Computed values

formula & space group & case & measured & functional & remark & result \\
\hline
ordered PbS0.5Se0.5 & P4mm & N_S, substitution level 1/8 & - & hybrid DFT (HSE06) & doubtful: it includes the strain energy of another functional's geometry & substitution energy 4.15 eV \\
La5PSe4(001) & I4/mmm & 15.0 Å thick film & - & DFT (r2SCAN) & - & work function 2.17 eV \\
Cs2PdI2Cl4 & I4/mmm & - & volume 33.15 Å³/atom (diffraction) & PET-OMat-S (machine-learned potential) & - & volume 35.3 Å³/atom \\
Na2HgF4(001) & C2/m & 15.3 Å thick film & - & vdW-DF3-opt2 & - & calculated band gap 2.43 eV \\
Fe2CoNi(11-20) & R3m & 6.2 Å thick film & - & r²SCAN+rVV10 & - & magnetic moment 2.13 μB/atom \\
Ru9Ir7 & P3m1 & - & - & TPSS & - & density of states within about 0.4 eV of the Fermi level 0.928 states/eV per atom \\
Ir2CoNi & I-4m2 & (100) surface, 3.6 Å film & - & DFT (r2SCAN) & - & magnetic moment 0.85 μB/atom \\
ordered CdS0.2Se0.8 & Cm & - & - & hybrid DFT (HSE06) & - & calculated band gap 1.54 eV \\
MgTiAuAg(110) & F-43m & 4.6 Å thick film & - & DFT (r2SCAN) & - & density of states within about 0.2 eV of the Fermi level 0.896 states/eV per atom \\
InGa5PAs5 & Pm & F_i[0], vs. pure elements, 24 atoms/cell & - & DFT (r2SCAN) & - & formation energy -1.81 eV \\
Sc4Sn2N & I4/mmm & - & - & r²SCAN+D3(BJ) & - & density of states within about 0.4 eV of the Fermi level 0.645 states/eV per atom \\
BaPt2Zn4 & - & (100) surface slab, around 8 Å in thickness, indices relative to the ordered structure's axes, outermost Zn exchanged for Ga & - & HSEsol & - & work function 3.92 eV \\
ordered AgGe0.5Si0.5S2(010) & Pmn2_1 & 12.8 Å thick film & - & DFT (PBEsol) & - & surface energy 0.23 J/m2 \\
AgZn2AlSe4 & I-42m & - & - & SevenNet-l3i5 (machine-learned potential) & - & lowest optical phonon at the zone centre (negative if imaginary) 44.65 cm⁻¹ \\
cubic perovskite BaMoO3 & - & Sn_Mo, substitution level 1/8 & - & DFT (PBEsol) & doubtful & substitution energy 2.07 eV \\
GaAlBN3 & Cmc2_1 & B_i[0], simulation box of 24 atoms & - & DFT-LDA & - & net spin moment of the cell 1 μB; largest spin moment on one atom 0.230 μB \\
CdAs2 (cadmium diarsenide) & P2_1/c & (001)-oriented surface, 8.2 Å thick film & - & HSEsol & doubtful: the cells may differ in a second way, such as a distortion that only some of them made, so their differences needn't come from the stated change & electron affinity 3.92 eV \\
LaNi4In6 & I-42m & - & - & DFT (r2SCAN) & - & density of states within about 0.4 eV of the Fermi level 0.406 states/eV per atom \\
NaLuSe2 & R-3m & - & - & PET-OMAD-S (machine-learned potential) & - & formation energy -1.52 eV/atom \\
Nb2RhS6 & C2/m & - & - & HSE06+D3(BJ) & - & calculated band gap 0.00 eV \\
Pd2Ge & P31m & Sn_Pd (11-fold site), substitution level 1/18 & - & hybrid DFT (HSE06) & - & density of states within about 0.4 eV of the Fermi level 0.185 states/eV per atom \\
ordered Ga0.875Al0.125As0.875Sb0.125 & R3m & V_Ga[0] (site 4 of 7), simulation box of 48 atoms & - & DFT-LDA & - & calculated gap between filled and empty levels 0.000 eV \\
Ba2ThAg2Se5 & C2/m & (010) surface, 4.3 Å film & - & DFT (r2SCAN) & - & calculated smallest direct gap 2.427 eV \\
BaSrGe3(001) & Cmcm & 10.5 Å thick film & - & PET-OMAD-S (machine-learned potential) & - & surface energy 0.51 J/m2 \\